formula & space group & case & functional & remark & result & lab value \\
\hline
rhombohedral TiTaCN & R3m & under 4 GPa & LDA & - & DOS within ~0.2 eV of E_F 0.316 states/eV per atom; Fermi-surface average of v_F 7.035 10⁵ m/s & - \\
cubic Co-Ti compound CoTi & Pm-3m & - & SCAN & not the ground state & DOS within ~0.2 eV of E_F 0.557 states/eV per atom; spin polarisation of the electronic states near the Fermi level 54.94 %; largest on-site spin moment 1.383 μB & - \\
TiReSe4 & P-6m2 & at 2 GPa & rev-vdW-DF2 & - & DOS within ~0.2 eV of E_F 0.760 states/eV per atom & - \\
orthorhombic cobalt ditelluride & Pnnm & - & rev-vdW-DF2 & - & DOS within ~0.2 eV of E_F 0.878 states/eV per atom & - \\
orthorhombic Ir-Ni compound Ir3Ni5 & Cmm2 & - & PW91 & - & DOS within ~0.2 eV of E_F 1.591 states/eV per atom & - \\
Pt2Pd2GeSi3 & Pm & -4.5% biaxial strain in the (001) plane, other dimensions held & GGA-PBEsol & - & DOS within ~0.2 eV of E_F 0.253 states/eV per atom & - \\
Pt4GeSi & P-6m2 & - & GGA-PBE & - & DOS within ~0.2 eV of E_F 0.455 states/eV per atom & - \\
trigonal lanthanum yttrium vanadium oxide LaYV2O6 & P-3m1 & NSP calculation & GGA-PBEsol & - & DOS within ~0.2 eV of E_F 1.183 states/eV per atom; energy relative to the ferromagnetically initialized configuration 322.4 meV per V atom & - \\
orthorhombic cesium lanthanum aluminum germanide CsLaAl2Ge2 & Pmm2 & (001) plane strained biaxially by -1.2% & GGA-PBE & - & DOS within ~0.2 eV of E_F 0.620 states/eV per atom; average of the two in-plane principal stresses (tension taken as positive) -1.012 GPa & - \\
fcc cobalt & - & - & LDA & - & DOS within ~0.2 eV of E_F 1.224 states/eV per atom; Fermi-surface average of v_F 3.528 10⁵ m/s; spin polarisation of the electronic states near the Fermi level -64.79 %; largest on-site spin moment 1.577 μB & Co (cubic close-packed (fcc), nanocrystalline, Fm-3m): ordered moment = 1.8 μB (film, 21.6 nm, for Co, 300 K, SQUID magnetometry) \\
hexagonal Pb2SiC & P-6m2 & - & LDA & - & DOS within ~0.2 eV of E_F 0.689 states/eV per atom & - \\
C54 TiSi2 & Fddd & at 5 GPa & GGA-PBE & - & DOS within ~0.2 eV of E_F 0.362 states/eV per atom & - \\
SiPbN2F2 & Cmmm & - & GGA-PBEsol & doubtful & DOS within ~0.2 eV of E_F 0.167 states/eV per atom & - \\
TiSSe & - & nanosheet, uniaxially strained in-plane by +2.4%, normal to a shortest lattice vector & GGA-PBEsol & - & DOS within ~0.2 eV of E_F 0.258 states/eV per atom; E(ε) − E(0) 3.905 meV/atom; 2D uniaxial stress σ (positive in tension) 1.632 N/m & - \\
TiSTe & - & sheet & r²SCAN & doubtful & DOS within ~0.2 eV of E_F 0.282 states/eV per atom & - \\
monoclinic zirconium titanium nickel silicide Zr2TiNiSi4 & Pm & uniaxial strain ε = -3% along [010] & r²SCAN & - & DOS within ~0.2 eV of E_F 0.474 states/eV per atom; E(ε) − E(0) 8.657 meV/atom; applied uniaxial stress (σ > 0 for tension) -5.766 GPa & - \\